Simulation summary

* Ti3Si [P42/n, no. 86]: DFT-r2SCAN lowest antisite pair formation energy 2.82 eV
* FeNi3La4O12 [P-1, no. 2]: DFT-r2SCAN average volume per atom 11.4 Å3/atom
* C15 Cu2Mg: DFT-r2SCAN heat of formation -0.13 eV/atom [experimental value: formation enthalpy = -33.55 kJ/mol (calorimetry)]
* Zr3O3N2 [Cmcm, no. 63], Fe_Zr: r²SCAN, against HSE06's band edges EC − ED 3.30 eV, defect acceptor level above the valence band edge 1.67 eV, deepest defect level measured from the nearest band edge 1.67 eV
* Al2La4O9 [P21/c, no. 14]: DFT-HSE06 calculated Eg 5.74 eV
* elemental selenium [R-3, no. 148]: r²SCAN+rVV10 bulk elastic modulus 16 GPa [experimental value: Se (P3121): bulk modulus = 9 GPa]
* Cs3HTe2 [P21/c, no. 14], (104)-oriented surface: r²SCAN+rVV10 surface energy per unit area 0.24 J/m²
* FeMn [Pmma, no. 51], (100)-oriented surface: RPBE (remark: relaxed again to a b axis 7% shorter than its try's) H adsorption energy (RPBE) -0.573 eV